First-principles data

PbAu2 in Fd-3m, (001) plane strained biaxially by +0.8% by EAM (force field) → strain energy per atom 0.751 meV/atom, half-trace of the in-plane stress tensor (compression negative) 0.707 GPa
In4SiO8 in C2/m by r2SCAN meta-GGA → CBM effective mass 0.25 m₀
Ca2N in R-3m by PBE+D3(BJ) → formation energy from the elements -0.84 eV per atom
SiO2 in C2221, (100) plane strained biaxially by -4.5% by GLLB-SC (remark: doubtful) → directionally averaged hole effective mass (harmonic mean) 2.459 m₀
ordered In0.125Al0.875N in Cmmm by HSE06@PBE → calculated minimum direct band gap 5.216 eV
LuYMg8Rb2Sb8 in C2/m, (001) plane strained biaxially by -2% by DFT (PBEsol) → atomic volume 28.2 A^3/atom
SnAu6Sb in Pmm2 by DFT (PBE) → crystal density 14.56 g/cm3, mean distance between the gold site and the 12 closest atoms 3.070 Å
SnCdO3 in C2/m, (100) plane strained biaxially by -1.6% by DFT-LDA → CBM effective mass 0.17 m₀
vacancy-ordered double perovskite SnCs2Cl6 by DFT (PBE) → atomic volume 34.6 A^3/atom; vs experiment: volume 30.77 Å³/atom (diffraction)
ordered Sn0.25Ge0.25Si0.5O2 in Imm2 by SevenNet-0 (machine-learned potential) → atomic volume 9.6 A^3/atom
hexagonal Y2O3 in P-3m1, (10-10) plane strained biaxially by +1% by DFT (PBEsol) → frequency of the lowest Γ-point optical mode (negative values denote imaginary frequencies) 137.5 cm-1
VCr2As2I2 in C2/m by MACE-MPA-0 (machine-learned potential) → compression modulus 27 GPa
Al7Co4Pt in Pmmm by SevenNet-l3i5 (machine-learned potential) → formation energy from the elements -0.49 eV per atom
ordered MgMn2S2.5Se0.5 in P3m1 by MACE-MPA-0 (machine-learned potential) → arithmetic mean of the Voigt and Reuss shear moduli 14.66 GPa, VRH-averaged elastic modulus E 39.88 GPa, C11 69.82 GPa, C12 41.74 GPa, C13 35.92 GPa, C33 61.89 GPa
ordered Ta0.5Nb0.5C in P-6m2 by DFT (PBEsol) → formation energy from the elements -0.45 eV per atom
NiCo3Si8 in Pmmm, +3% uniaxial strain parallel to [001] by DFT (PBE) → length of lattice vector a 3.799 Å, b-axis lattice constant 5.279 Å, c lattice constant 7.805 Å, crystal density 4.883 g/cm3, average nearest-neighbour interatomic distance 2.321 Å, shortest Co nearest-neighbour distance 2.317 Å